First-principles data

Crystal	Space group	System	Method	Result	experiment
Mg2CdZn4O7	R3m	uniaxial strain ε = -4.5% along [0001]	r2SCAN+rVV10	calculated band-gap energy 1.0 eV	-
TiCo2IrSi5	P3m1	-	PBEsol	calculated band-gap energy 0.0 eV	-
C10H5ClO3	P-1	6 GPa	r2SCAN+D3(BJ)	volume per atom 9 Å³ per atom	C10H5ClO3 (P-1) at ambient pressure: volume 10.95 Å³/atom (100 K, diffraction)
Ti2W2Co2NiPt	Cmmm	(001) in-plane biaxial strain of +0.5%	r2SCAN	unit-cell parameter a 7.377 Å; lattice constant b 7.589 Å; c-axis length 3.868 Å; ρ 12.81 g/cm^3; average nearest-neighbor distance 2.590 Å; minimum first-shell coordination distance d_min of Pt 2.646 Å	-
Be5Fe	F-43m	uniaxial strain ε = -3% along [001]	TM	total magnetic moment per atom 0.3 Bohr magnetons per atom	-
K2PtF6	P-3m1	-	PET-MAD-S 1.6 (machine-learned potential)	heat of formation -2.4 eV atom⁻¹	formation enthalpy -2055 kJ/mol (at 298 K, by solution calorimetry)
MgLa2CrO6	R-3	-	r2SCAN	unit-cell parameter a 5.529 Å; c-axis length 13.29 Å; ρ 6.371 g/cm^3; average nearest-neighbor distance 2.028 Å; minimum first-shell coordination distance d_min of O 1.915 Å; longest O–neighbour distance in the first coordination sphere 2.031 Å	-
Ti3Co3GeSi2	P-6	+3% uniaxial strain along [0001]	r2SCAN	volume per atom 13 Å³ per atom	-
ordered ScNbFeSi0.5Ge1.5	Cm	-	PBEsol	average DOS within approximately ±0.2 eV of the Fermi level 0.706 states/eV per atom	-
gamma-Si3N4	Fd-3m	-1.5% biaxial strain in the (111) plane	HSE06	calculated minimum vertical band gap 4.793 eV; median energy of optical excitations 12.50 eV; strain energy per atom 10.72 meV atom⁻¹; mean in-plane normal stress in the tension-positive convention -14.12 GPa	unstrained Si3N4 (cubic spinel, Fd-3m): band gap 4.8 eV (powder, soft X-ray absorption and emission spectroscopy)
Sc2InS	R-3m	+3% uniaxial strain along [1-100]	HSE06	calculated band-gap energy 0.0 eV	-
BaPd3Ge	Imma	-	PET-OMat-S (machine-learned potential)	volume per atom 22 Å³ per atom	-